Computed values

BiBa4O6 (R-3c, No. 167), (10-10) in-plane biaxial strain of -1.2%; DFT (PBEsol); cell volume per atom: 18.3 A^3/atom
GeF4 (C2/c, No. 15); PET-MAD-S 1.6+D3(BJ) (machine-learned potential); cell volume per atom: 13.8 A^3/atom; vs expt.: GeF4 (I-43m): volume 16.50 Å³/atom (diffraction)
Cu5Rh (Amm2, No. 38); PET-OMat-S (machine-learned potential); cell volume per atom: 12.3 A^3/atom
BiBaF6 (C2/m, No. 12); r2SCAN+D3(BJ); cell volume per atom: 16.1 A^3/atom
Al3Co (P63/mmc, No. 194), ε_[0001] = +1.5%, uniaxial; r2SCAN meta-GGA; cell volume per atom: 13.9 A^3/atom
Cu4Y2As5 (I4/mmm, No. 139); r2SCAN meta-GGA; cell volume per atom: 17.8 A^3/atom
Bi4Cu2Ag (R-3m, No. 166), under an applied pressure of 3 GPa; r2SCAN meta-GGA; cell volume per atom: 23.7 A^3/atom
Hf5TiRh8In2 (P2/m), -1.2% biaxial strain in the (100) plane; PET-OMAD-S (machine-learned potential); cell volume per atom: 16.3 A^3/atom
KRbCl2F12 (R-3, No. 148), (11-20) in-plane biaxial strain of -2%; PET-OMat-S (machine-learned potential); cell volume per atom: 15.7 A^3/atom
GaIn3BSb5 (R3m, No. 160); DFT (PBEsol); cell volume per atom: 30.0 A^3/atom
AsS2 (C2/m, No. 12); rev-vdW-DF2; cell volume per atom: 20.7 A^3/atom
Sn5S2SeTe2 (I4mm, No. 107), under an applied pressure of 2 GPa; r2SCAN meta-GGA; cell volume per atom: 27.8 A^3/atom
Sn2HgZnCu4Se6Te2 (Cm, No. 8), ε_[010] = +1.5%, uniaxial; DFT (PBEsol); cell volume per atom: 24.9 A^3/atom
Zn6FePtBa2 (Fm-3m, No. 225), under an applied pressure of 8 GPa; DFT (PBEsol); cell volume per atom: 19.8 A^3/atom
tetragonal scheelite NbLuO4; r2SCAN+D3(BJ); cell volume per atom: 11.8 A^3/atom
Ta2Nb2C5 (Cm), +1.2% biaxial strain in the (001) plane; DFT (PBEsol); cell volume per atom: 12.0 A^3/atom
Sb2B2P3As (P3m1, No. 156); DFT (PBEsol); cell volume per atom: 17.6 A^3/atom
AuLaO2 (Pnnm, No. 58), (010) in-plane biaxial strain of +1.5%; r2SCAN meta-GGA; cell volume per atom: 17.4 A^3/atom
BNH5Br (Cmc21, No. 36); HSE06+D3; cell volume per atom: 11.0 A^3/atom
PdV2Ta6 (Immm, No. 71), ε_[010] = +1%, uniaxial; DFT (PBEsol); cell volume per atom: 16.4 A^3/atom
AuLaSe2 (Pc, No. 7); DFT (PBEsol); cell volume per atom: 30.0 A^3/atom
CoSr2H5 (I4mm, No. 107); MACE-MPA-0 (machine-learned potential); cell volume per atom: 12.8 A^3/atom
C18H10Cl2O2S2 (P-1); HSE06+D3; cell volume per atom: 11.5 A^3/atom; vs expt.: volume 11.20 Å³/atom (130 K, diffraction)
Ge5SnS5Se (P3m1, No. 156); MACE-MPA-0 (machine-learned potential); cell volume per atom: 22.3 A^3/atom
CsGeO6I (P312, No. 149); DFT (PBEsol); cell volume per atom: 16.8 A^3/atom
triclinic CaGe2O5, (010) in-plane biaxial strain of +1%; PET-MAD-S 1.6 (machine-learned potential); cell volume per atom: 11.5 A^3/atom; vs expt.: unstrained CaGe2O5 (P-1): volume 11.35 Å³/atom (diffraction)
V2Sc (P6/mmm, No. 191); DFT (PBEsol); cell volume per atom: 15.9 A^3/atom
BaPd3Ge (Imma); HSE06 hybrid DFT; cell volume per atom: 21.9 A^3/atom
WAg2Br6 (R-3, No. 148), (0001) in-plane biaxial strain of -0.75%; rev-vdW-DF2; cell volume per atom: 26.8 A^3/atom
GeAs4S7 (P-3m1, No. 164); rev-vdW-DF2; cell volume per atom: 20.2 A^3/atom
GdCa3NP2 (Immm, No. 71); optPBE-vdW; cell volume per atom: 22.8 A^3/atom
perovskite NiLaO3 (R-3c, No. 167), ε_[1-100] = +1.2%, uniaxial; r2SCAN+SOC; cell volume per atom: 11.1 A^3/atom; vs expt.: unstrained NiLaO3 (R-3c): volume 11.25 Å³/atom (diffraction)